Q: What does revPBE give for the Co-Pt-Ni compound Co3Pt2Ni3 [Pm] (remark: doubtful: it includes the strain energy of another functional's geometry)?
A: The ΔHf is 0.0 eV/atom.

Q: What does PET-OMat-S+D3(BJ) (machine-learned potential) give for InBAl2P4 [Pm]?
A: The ΔHf is -0.3 eV/atom.

Task: estimate the SevenNet-0 (machine-learned potential) result for the rubidium sodium magnesium fluoride RbNaMgF4 [P4/mmm].
Answer: ΔHf -2.9 eV/atom

Task: estimate the WC result for the tungsten rhenium oxide WReO6 [P4/mmm] (remark: doubtful: it includes the strain energy of another functional's geometry).
Answer: ΔHf -1.9 eV/atom

Q: What does PET-OMat-S (machine-learned potential) give for Cd6S3SeTe2 [P3m1]?
A: The ΔHf is -0.5 eV/atom.

Task: estimate the rev-vdW-DF2 result for ordered MnPS1.5Se1.5 [R3].
Answer: ΔHf -0.3 eV/atom

Q: What does PBE+U give for Li5Mn3P4O16 [Pm]?
A: The ΔHf is -2.6 eV/atom.

Q: What does revPBE give for Pt5CoSi2Ge [Amm2] (remark: doubtful: it includes the strain energy of another functional's geometry)?
A: The ΔHf is -0.4 eV/atom.

Task: estimate the PW91 result for ordered Zr0.5Ti0.5Si [Cmmm] (remark: doubtful: it includes the strain energy of another functional's geometry).
Answer: ΔHf -0.5 eV/atom

Task: estimate the r²SCAN result for ordered Sc0.8Al0.2N [I4/mmm].
Answer: ΔHf -2.0 eV/atom

Task: estimate the r²SCAN result for Ga4O4TeSe [Cmmm].
Answer: ΔHf -1.0 eV/atom

Task: estimate the PET-MAD-S 1.6 (machine-learned potential) result for Suzuki-type Li6MgCl8 [Fm-3m].
Answer: ΔHf -2.1 eV/atom

Task: estimate the optB88-vdW result for platinum(IV) sulfide (PtS2) [Pa-3].
Answer: ΔHf -0.3 eV/atom
As measured, PtS2 (P-3m1) has a formation enthalpy of -26.64 kcal/mol, or -0.3851 eV/atom (298 K).

Q: What does PET-OMat-S (machine-learned potential) give for InSb3Se3Te3 [R3m] (remark: doubtful: it includes the strain energy of another functional's geometry)?
A: The ΔHf is -0.2 eV/atom.

Q: What does BLYP give for TaNb4N5 [C2/m] (remark: doubtful: it includes the strain energy of another functional's geometry)?
A: The ΔHf is -0.9 eV/atom.

Q: What does GGA-PBEsol give for monoclinic ZrO2 [P21/c] (remark: doubtful: it includes the strain energy of another functional's geometry)?
A: The ΔHf is -3.5 eV/atom.
As measured, it has a formation enthalpy of -1097 kJ/mol (298 K, NIST-JANAF thermochemical tables).

Task: estimate the PET-OMat-S (machine-learned potential) result for Ni2GeSi [Pmc21].
Answer: ΔHf -0.4 eV/atom

Q: What does DFT-LDA give for the tantalum platinum sulfide TaPtS4 [P2/m]?
A: The ΔHf is -0.8 eV/atom.

Q: What does MACE-MPA-0 (machine-learned potential) give for the zirconium ruthenium nickel silicide ZrRuNiSi2 [I-4m2]?
A: The ΔHf is -0.8 eV/atom.

Task: estimate the GGA-PBEsol result for the tantalum aluminum nitride TaAlN2 [P-6].
Answer: ΔHf -0.9 eV/atom

Task: estimate the PBE+U result for the europium neodymium cobalt arsenide EuNd4Co10As10 [I4/mmm].
Answer: ΔHf -0.7 eV/atom

Q: What does DFT-LDA give for In4AlP2Sb3 [R3m] (remark: doubtful: it includes the strain energy of another functional's geometry)?
A: The ΔHf is -0.1 eV/atom.

Task: estimate the optB88-vdW result for AuAgZn2 [P4/mmm] (remark: doubtful: it includes the strain energy of another functional's geometry).
Answer: ΔHf -0.1 eV/atom

Q: What does GGA-PBE give for Cs2PbPBr [Cmmm]?
A: The ΔHf is -0.6 eV/atom.